Task: estimate the hybrid DFT (HSE06) result for orthorhombic BLi3S3 (Pnma, No. 62).
Answer: calculated smallest direct gap 4.18 eV, calculated density 1.68 g/cm3 and energy relative to competing phases 3 meV atom⁻¹

Task: estimate the DFT (r2SCAN) result for rhombohedral CoFe2Lu (R-3m, No. 166).
Answer: incompressibility 129 GPa

Task: estimate the DFT (r2SCAN) result for the (210) surface of orthorhombic GePdTi (Pnma, No. 62).
Answer: E_vac − EF 4.56 eV

Q: What does the study of adsorption in HSE06+D4 (starting from r2SCAN's structures) give for the (110) surface of tetragonal NZr2 (P4_2/mnm, No. 136)?
A: The energy of adsorption of CO from the D4-corrected HSE06 hybrid functional is -2.58 eV.

Q: What does hybrid DFT (HSE06) give for CaTi5O11 (Pnma)?
A: The calculated VBM–CBM gap is 4.27 eV.

Task: estimate the r2SCAN+rVV10 result for hexagonal NbS2Sn (P6_3/mmc, No. 194).
Answer: calculated density 5.50 g/cm3, energy relative to competing phases -20 meV atom⁻¹, cohesive energy per atom 5.11 eV atom⁻¹ and DOS(EF) 0.27 per eV per atom
Experiment gives it a density of 5.51 g/cm³ (X-ray density, X-ray powder diffraction).

Q: What does DFT (r2SCAN) give for tetragonal AlFeGa (P4/nmm, No. 129)?
A: The shear modulus of elasticity is 96 GPa and the tensile modulus is 229 GPa.

Task: estimate the hybrid DFT (HSE06) result for monoclinic SSe2Zr (P2_1/m, No. 11).
Answer: calculated VBM–CBM gap 1.01 eV

Q: What does DFT (r2SCAN) give for the (110) surface of tetragonal Al6TiW (P4/mmm, No. 123)?
A: The E_vac − EF is 4.12 eV.

Q: What does r2SCAN+rVV10 give for tetragonal Br5CoCs3 (I4/mcm, No. 140)?
A: The shear modulus of elasticity is 8 GPa and the tensile modulus is 21 GPa.

Q: What does G0W0 with spin-orbit coupling give for rhombohedral ordered GeTe0.875Se0.125 (R3m, No. 160)?
A: The calculated VBM–CBM gap is 0.52 eV.

Q: What does r2SCAN+rVV10 give for tetragonal Ge2Ni11Se4 (P-4m2, No. 115)?
A: The interlayer slip barrier per unit area is 9.25 meV/Å² and the interlayer sliding barrier (at the harder gap if there are two) is 9.25 meV/Å².

Q: What does DFT (r2SCAN) give for natrotantite (Na2O11Ta4)?
A: The volume is 12.0 Å3/atom.
In experiments on it, the volume is 11.99 Å³/atom (diffraction).

Q: What does DFT (r2SCAN) give for interstitial S in V3N2 (R-3c) (remark: with one N atom pushed out of its site, with the framework broken)?
A: The E_bind (single S interstitial) is -2.17 eV.

Q: What does DFT (r2SCAN) give for rhombohedral F3In (R-3c, No. 167)?
A: The shear modulus of elasticity is 22 GPa and the tensile modulus is 49 GPa.

Task: estimate the DFT (r2SCAN) result for the (116) surface of tetragonal Al5Ni2Zr (I4/mmm, No. 139) (NSP calculation).
Answer: E_vac − EF 4.22 eV

Task: estimate the DFT (r2SCAN) result for the (11-1) surface of monoclinic Ca2Ir2Si (C2/c, No. 15) (slab: large).
Answer: H adsorption energy (r2SCAN) -0.86 eV, r²SCAN adsorption energy of OH -1.84 eV and atomic hydrogen adsorption energy minus OH adsorption energy from the r²SCAN meta-GGA 0.97 eV

Q: What does r2SCAN+D4 give for the (31-2) surface of monoclinic AsSe2 (C2/m, No. 12)?
A: The IP is 5.35 eV.

Q: What does evGW0 give for rhombohedral Ge3SbTe5Tl (R3m, No. 160)?
A: The calculated VBM–CBM gap is 0.68 eV.

Task: estimate the the study of a defect in HSE06 (with r2SCAN's lattice and size correction) result for the Lu_Ba defect in monoclinic Ba2O8Ti3 (C2/m, No. 12).
Answer: HSE06 donor ionization energy 0.76 eV and deepest defect level from the nearest band edge (HSE06) 0.76 eV

Q: What does RPBE give for the (100) surface of orthorhombic Cu2Ga3Na (Cmcm, No. 63) (remark: relaxed again to a volume 8% larger than its try's)?
A: The nitrogen adsorption energy calculated with the RPBE functional is 0.53 eV.

Task: estimate the r2SCAN+rVV10 result for Ca2Ir2Ga (Immm).
Answer: calculated density 8.81 g/cm3, energy relative to competing phases -17 meV atom⁻¹, cohesive energy per atom 5.13 eV atom⁻¹ and DOS(EF) 0.33 per eV per atom

Q: What does PBEsol against the same mixture relaxed again give for hexagonal GeHf2N (P6_3/mmc, No. 194) (compare: mixture)?
A: The formation energy with respect to competing phases (PBEsol) is 77 meV atom⁻¹.

Task: estimate the DFT (r2SCAN) result for the (10-1) surface of monoclinic Bi2O7Y2 (P2_1, No. 4).
Answer: surface energy γ 0.73 J/m²